With PET-OMAD-S (machine-learned potential), we obtain for cubic AuSn2 (space group #225) (on the lattice of IrSn2) a K0 of 150 GPa.
Calculations on tetragonal ordered InP0.125As0.875 (space group #121) with MACE-MPA-0+D3(BJ) (machine-learned potential) yield a K0 of 60 GPa.
Calculations on spinel N4Si3 with DFT-PBE yield a K0 of 292 GPa. Measurements on it find a bulk modulus of 317 GPa (room-temperature compression curve).
With MACE-MPA-0 (machine-learned potential), we obtain for monoclinic Na4O3Pb (space group #9) a K0 of 26 GPa.
With PET-OMat-S (machine-learned potential), we obtain for NbWAl10 (space group P312) a K0 of 110 GPa.
With MACE-MPA-0+D3(BJ) (machine-learned potential), we obtain for LuGaAl2O6 (space group R3) a K0 of 200 GPa.
With MACE-MPA-0 (machine-learned potential), we obtain for Co2Fe3 (space group C2/m) a K0 of 208 GPa.
With PET-OMAD-S (machine-learned potential), we obtain for tetragonal HfN3Nb2 (space group #123) a K0 of 278 GPa.